Compound, Symmetry, Case, Method, V/N [Å3/atom], expt.
BaSrW2O8, I-4, -, LDA, 14.8, -
ordered Sr₀.₅Ca₀.₅O, P4/mmm, -, AM05, 15.5, -
CaO, P6₃mc, -, r2SCAN+rVV10, 16.1, "CaO (Fm-3m): volume 13.97 Å³/atom (293 K, diffraction)"
AlGaSSe₂, Cc, -, GGA-PBEsol, 23.5, -
MoNi₄, I4/m, -, SCAN+rVV10, 11.1, volume 11.66 Å³/atom (diffraction)
BaRh3Ge2, P6/mmm, -, r2SCAN+SOC, 18.3, -
S₅TaV, P-1, -, GGA-PBEsol, 18.3, -
Cl₃HRb₄, Cmmm, -, r²SCAN, 34.5, -
Ge2SSe, I41/amd, -, SCAN, 20.9, -
NiSn₂, Fm-3m, -, r2SCAN-L, 20.4, -
TiSe, P63/mmc, -0.5% uniaxial strain along [0001], r²SCAN, 17.1, unstrained TiSe (P63/mmc): volume 17.06 Å³/atom (diffraction)
BiFO, R-3m, -, r²SCAN, 15.4, BiFO (P4/nmm): volume 14.57 Å³/atom (diffraction)
MgSnTa₂, P4/mmm, -, WC, 18.7, -
Ca₂MnN₂, C2/m, -, r2SCAN+rVV10, 15.4, -
MgAgScTe3, Cm, -, GGA-PBEsol, 33.0, -
Mg₃N₂, R-3c, at 4 GPa, LDA, 11.3, -